First-principles data

- orthorhombic Al2W3O12: PBEsol, harmonic, on the crystal relaxed again in that (remark: without LO-TO splitting) highest Γ-point phonon frequency 1039 cm-1
- rock salt YbS: r2SCAN+D4 (remark: without LO-TO splitting) highest Γ-point phonon frequency 232 cm-1; vs observed: zone-centre TO phonon 195 cm⁻¹ (300 K)
- TmPO4 (I41/amd): r2SCANh (remark: without LO-TO splitting) highest Γ-point phonon frequency 1087 cm-1; vs observed: highest zone-centre phonon 1065 cm⁻¹ (single crystal, 295 K, polarised Raman scattering)
- diamond-cubic Ge (#227): OFR2 (remark: without LO-TO splitting) highest Γ-point phonon frequency 295 cm-1; vs observed: highest zone-centre phonon 301 cm⁻¹ (diamond type, Raman scattering)
- rhombohedral CuFeO2: DFT (LDA) (remark: without LO-TO splitting) highest Γ-point phonon frequency 705 cm-1; vs observed: highest zone-centre phonon 692.3 cm⁻¹ (rhombohedral delafossite, single crystal, Raman spectroscopy)
- NaCl-type CaSe: DFT-PBE (remark: without LO-TO splitting) highest Γ-point phonon frequency 169 cm-1; vs observed: highest zone-centre phonon 168 cm⁻¹ (single crystal, infrared reflection)
- zinc blende ZnS (#216): OFR2 (remark: without LO-TO splitting) highest Γ-point phonon frequency 279 cm-1; vs observed: highest zone-centre phonon 278 cm⁻¹ (at 16 K, by Raman scattering)
- ordered chalcopyrite ZnSnP2: optB86b-vdW (remark: without LO-TO splitting) highest Γ-point phonon frequency 345 cm-1